DFT results

Hf3Ti2GeB8 (P-6m2) by PBEsol → volume 10.4 Å³ per atom
MoSi12As6 (R-3), no spin by r2SCAN → volume 21.3 Å³ per atom
V(OH)F (R3m) by r2SCAN+rVV10 → volume 10.5 Å³ per atom
MoZn$_2$Ga (P4/mmm) by r2SCAN → volume 14.3 Å³ per atom
Hf2Ta2O9 (Pma2) by r2SCAN → volume 13.9 Å³ per atom
HgZn$_4$Te$_5$ (Cmc2$_1$) by r2SCAN+rVV10 → volume 29.3 Å³ per atom
NaGa$_3$N$_3$H (P3m1) by HSE06 → volume 11.7 Å³ per atom
Ge$_3$Te$_4$ (R-3m) by r2SCAN → volume 29.9 Å³ per atom
Na$_4$Al$_2$TaNbO$_{10}$ (P2$_1$) by r2SCAN → volume 12.0 Å³ per atom
Zr3SnO8 (I-42m) by r2SCAN → volume 11.4 Å³ per atom
MgCdSnGeP$_4$ (I-4) by HSE06 → volume 23.7 Å³ per atom
LiInGe3 (I-4) by r2SCAN+rVV10 → volume 21.7 Å³ per atom
PtGa2V2Te7 (R3m) by r2SCAN+D4 → volume 27.6 Å³ per atom
NaCaBiN$_2$ (Pmmm) by r2SCAN → volume 23.8 Å³ per atom
Sr$_3$SnI$_2$ (C2/m) by r2SCAN+rVV10 → volume 40.3 Å³ per atom
Na$_4$CdP$_2$ (Cc) by r2SCAN → volume 21.2 Å³ per atom
Pb$_2$GeO$_6$ (P4$_2$/mnm) by r2SCAN → volume 12.3 Å³ per atom
Cu$_2$O(SO$_4$) (C2/m) by r2SCAN → volume 11.9 Å³ per atom [measured: volume 11.94 Å³/atom (diffraction)]
NaPbMgInSe4 (Imma) by r2SCANh → volume 24.2 Å³ per atom
LiYMg$_8$ (P3m1) by r2SCAN → volume 23.7 Å³ per atom
Tl$_4$BaTe$_3$ (P4/ncc) by r2SCAN+rVV10 → volume 35.3 Å³ per atom
CoAlSi (Pnma) by r2SCAN → volume 12.0 Å³ per atom
LiBi$_3$Te$_2$ (R-3m) by r2SCAN+rVV10 → volume 32.1 Å³ per atom
BiInS$_2$ (Cmcm) by r2SCAN+rVV10 → volume 24.6 Å³ per atom
Pb$_4$Bi$_3$Fe$_2$Cr$_3$O$_{16}$ (P3m1) by r2SCAN+U → volume 14.9 Å³ per atom
Au$_3$Hg (P-3m1) by r2SCAN → volume 18.6 Å³ per atom
K$_2$NaWF$_6$ (Fm-3m) by r2SCAN+U → volume 15.4 Å³ per atom
NaGa3SnP4 (P3m1) by r2SCAN+rVV10 → volume 21.6 Å³ per atom
BaCd$_2$As$_2$ (Pnma) by HSE06+D3 → volume 25.8 Å³ per atom
Hf4CN3 (Pmmm) by PBEsol → volume 11.6 Å³ per atom
Mg3PN (R-3c) by r2SCAN → volume 14.4 Å³ per atom
Cs$_4$Te$_3$Se$_2$S (P1) by r2SCAN+rVV10 → volume 39.4 Å³ per atom